Crystal; Symmetry; Theory; Bulk modulus [GPa]; measured
CaPd2P2; I4/mmm, tetragonal; DFT (r2SCAN); 122; -
CuGaSnS4; Imma, orthorhombic; r2SCAN+rVV10; 89; -
Y4BiTe3; Pm-3m, cubic; r2SCAN+rVV10; 67; -
ordered BaHf0.5Ti0.5O3; Fm-3m, cubic; DFT (r2SCAN); 176; -
karrooite (magnesium dititanate); -; r2SCAN+U; 177; bulk modulus = 165 GPa (karrooite (pseudobrookite type), ordered cations, K' fixed at 4, high-pressure X-ray diffraction)
Cu2MgSiSe3S; Cm, monoclinic; r2SCAN+rVV10; 73; -
CuScSeS; P3m1, trigonal; DFT (r2SCAN); 83; -
BaFe2(P2O7)F2; Pmmn, orthorhombic; r2SCAN+U; 85; -
TiVGaC; P63mc, hexagonal; DFT (r2SCAN); 172; -
LiH2PO3 (lithium dihydrogen phosphite); Pna21, orthorhombic; DFT (r2SCAN); 31; -
KMnPO4 (potassium manganese(II) phosphate); P-1, triclinic; r2SCAN+U; 33; -
rocksalt indium mononitride; -; DFT (r2SCAN); 186; bulk modulus = 170 GPa
Mg2In2SeS4; P-3m1, trigonal; r2SCAN+rVV10; 43; -
BiMnO(AsO4); P-1; r2SCAN+U; 61; -
MgNi3Si2; P63/mmc, hexagonal; DFT (r2SCAN); 136; -
LaMn2P2; I4/mmm, tetragonal; DFT (r2SCAN); 79; -